DFT results

compound, space group, case, experiment, theory, remark, result
BaSrMgMoO6, F-43m, -, -, PBEsol, doubtful, mh* (harmonic average over directions) 1.456 m_e
Ni2CuIn, P4/mmm, -, -, OFR2, -, E_form -0.1 eV per atom
AgGaGeSe4, I-4, -, -, SCAN+rVV10, -, volume per atom 25 Å³/atom
SnGe7Si4, P1, -, -, WC, doubtful: it includes the strain energy of another functional's geometry, E_form 0.0 eV per atom
CaMg5As4, P-3m1, (10-10)-plane biaxial strain: -4.5%, -, LDA, -, volume per atom 20 Å³/atom
La3YNi4, Cm, -, -, LDA, doubtful: it includes the strain energy of another functional's geometry, mixing enthalpy with respect to Cmcm LaNi and Cmcm YNi 8.867 meV per atom
GaAlSeS, P3m1, (0001)-plane biaxial strain: -3%, -, evGW0@r²SCAN, -, computed electronic band gap 2.4 eV
ZrOs, R-3m, -, -, PET-OMAD-S (machine-learned potential), -, bulk modulus B 206 GPa
AgAuN4Te2, P-1, -, -, r²SCAN+D3(BJ), -, volume per atom 26 Å³/atom
RuPt3Ni2, P3m1, -, -, PET-OMat-S (machine-learned potential), -, volume per atom 14 Å³/atom
stannite Cu2HgGeS4, I-42m, -, volume = 19.84 Å³/atom (diffraction), r2SCAN, -, volume per atom 20 Å³/atom
ordered Mo0.5W0.5V4, P-1, -, -, HSE12s, -, volume per atom 14 Å³/atom
IrNiIn4, P4/mmm, -, -, PET-OMat-S (machine-learned potential), -, frequency of the lowest Γ-point optical mode (negative values denote imaginary frequencies) 79.28 1/cm
YGaO2Se, P4mm, -, -, HSE06, -, elastic stiffness c33 184.3 GPa; elastic stiffness c44 38.49 GPa; polycrystalline Poisson's ratio ν (Hill average) 0.283; polycrystalline longitudinal sound velocity 5.806 km/s; transverse sound velocity vt of the polycrystalline aggregate 3.193 km/s; θD from elastic constants 417.7 K
PdCuP2, P-3m1, -, -, PET-OMat-S (machine-learned potential), -, highest Gamma-point phonon wavenumber of the calculated cell 300.0 1/cm
ZrCoNiSi2, I-4m2, under uniaxial strain of +1% in the [001] direction, -, LAK, -, density of states N(E) averaged over approximately EF ± 0.2 eV 0.357 states/eV per atom; spin polarization near the Fermi level 9.22 %; largest single-site spin moment (m_max) 1.179 Bohr magnetons